Computed values

formula; symmetry; case; theory; cell volume per atom [A^3/atom]; experiment
C; Fd-3m; -; CHGNet 0.3.0+D3(BJ) (machine-learned potential); 5.6; volume = 5.67 Å³/atom (323 K, diffraction)
ordered Sr0.5Ca0.5HfO3; I-42m; -; PBE; 13.6; -
Sr2BiTaO6; Pmm2; -; rev-vdW-DF2; 16.8; -
titania(B); -; +2.4% biaxial strain in the (001) plane; Buckingham (force field); 12.4; unstrained TiO2 (P42/mnm): volume = 10.38 Å³/atom (diffraction)
Co2SnWO7; Cm; -; PET-OMat-S (machine-learned potential); 14.3; -
TiMoRu3Co3; Pm; -; PBE; 12.9; -
PbSnO2; R3m; +3% biaxial strain in the (0001) plane; PET-MAD-S 1.6 (machine-learned potential); 19.1; -
Pt3NiSi4; Pm; -1.5% biaxial strain in the (001) plane; MACE-MPA-0 (machine-learned potential); 14.3; -
ordered Zr0.25Ti0.75Si2; Amm2; -; SevenNet-l3i5 (machine-learned potential); 15.0; -
SnAlAsSe; P4/mmm; -; r2SCAN; 22.4; -
ordered In0.5Al0.5P; P3m1; -; GFN1-xTB (tight binding); 23.8; -
ordered CsBaCl1.5Br1.5; Pmm2; -; PBEsol; 43.9; -